First-principles data

TaLuS2Se2, 2D form, -0.5% biaxial strain in its plane
functional: GGA-PBEsol
theoretical band gap: 0.00 eV

RuTaC2 in #123
functional: PET-OMat-S (machine-learned potential)
bulk modulus B0: 301 GPa

rock-salt HfC
functional: r²SCAN
mean density of states in a window of roughly ±0.2 eV centred on EF: 0.118 states/eV per atom
VRH shear modulus G: 198.7 GPa
E_VRH: 472.6 GPa
elastic stiffness coefficient c11: 536.4 GPa
elastic stiffness coefficient c12: 111.9 GPa
elastic stiffness coefficient c44: 190.1 GPa
experiment: shear modulus = 193 GPa (polycrystal, 298 K, C/Hf 0.967, adjusted to zero porosity), Young's modulus = 460 GPa, C11 = 500 GPa, C12 = 114 GPa (B1 NaCl, 298 K), C44 = 180 GPa

W2Se3S, sheet, -1% biaxial strain in its plane
functional: GGA-PBE
softest optical mode frequency at q = 0 (negative if unstable): 100.0 cm-1

PbGe in #216
functional: GGA-PBEsol
V/N: 31.4 Å³ per atom

CaSi in #225
functional: PBE+D3(BJ)
theoretical band gap: 0.00 eV

SiGe3O8 in C2
functional: GGA-PBEsol
theoretical band gap: 3.74 eV

Gd2Mg3Ca3 in #166
functional: PET-OMat-S (machine-learned potential)
E_form: 0.03 eV/atom

GaInAsSb in #25
functional: GGA-PBE
unit-cell parameter a: 4.359 Å
lattice parameter b: 4.388 Å
unit cell dimension c: 6.214 Å
calculated density: 5.327 g/cc
average nearest-neighbour interatomic distance: 2.625 Å
min. Ga–1NN distance: 2.571 Å

Se in #55
functional: LDA
remark: doubtful
Fermi velocity averaged over the Fermi surface: 11.53 10⁵ m/s

Zr2SrBaO6 in #25
functional: GGA-PBE
VRH shear modulus G: 79.97 GPa
E_VRH: 201.9 GPa
Poisson's ratio from the Hill-averaged bulk and shear moduli: 0.262
speed of sound (longitudinal, polycrystalline): 6.650 km s⁻¹
speed of sound (shear waves, polycrystal): 3.775 km s⁻¹

NbBiSr2O6 in #123
functional: LAK
directionally averaged hole effective mass (harmonic mean): 0.210 m_0

zinc-blende GaP
functional: GGA-PBEsol
V/N: 20.6 Å³ per atom
experiment: volume = 20.24 Å³/atom (diffraction)

MoWSi4 in #12
functional: GGA-PBE
V/N: 13.7 Å³ per atom

SnSTe in #164
functional: PBE+D3(BJ)
theoretical band gap: 0.00 eV

high-temperature V3O5, -2% biaxial strain in the (001) plane
functional: LDA
mean density of states in a window of roughly ±0.4 eV centred on EF: 0.715 states/eV per atom
spin polarisation in the vicinity of the Fermi level: 56.94 %
largest atomic spin magnetic moment: 1.392 μ_B
experiment: V3O5 (P2/c): ordered moment = 1.28 μB (for V, the largest among four V sites, at 1.5 K, by neutron diffraction, on a powder)

VMn2O6 in Cmce
functional: PBE+U
unit-cell parameter a: 5.208 Å
lattice parameter b: 14.70 Å
unit cell dimension c: 4.836 Å

Mn2SSe in #187, at 5 GPa
functional: GGA-PBEsol
net spin moment: 0.00 Bohr magnetons per atom

Re3NbS4Te4 in #160
functional: PET-MAD-S 1.6 (machine-learned potential)
softest optical mode frequency at q = 0 (negative if unstable): 88.90 cm-1

Ru3Ta3P2 in #6
functional: PET-OMat-S (machine-learned potential)
remark: doubtful: it relaxed to a cell whose proportions differ from the given one's by over 8%
E_form: -0.31 eV/atom

HgAg2SiTe4 in #121
functional: GGA-PBEsol
elastic stiffness coefficient c44: 21.50 GPa
Poisson's ratio from the Hill-averaged bulk and shear moduli: 0.362
speed of sound (longitudinal, polycrystalline): 3.242 km s⁻¹
speed of sound (shear waves, polycrystal): 1.506 km s⁻¹
θD from the mean sound velocity: 161.4 K

Na2H2NCl in #6
functional: PET-OMat-S (machine-learned potential)
softest optical mode frequency at q = 0 (negative if unstable): -2478 cm-1

Al2TiLa3O9 in #65
functional: r2SCAN+rVV10
net spin moment: 0.06 Bohr magnetons per atom

HfSSe in #156, +1% biaxial strain in the (0001) plane
functional: HSE06@PBE
theoretical band gap: 1.52 eV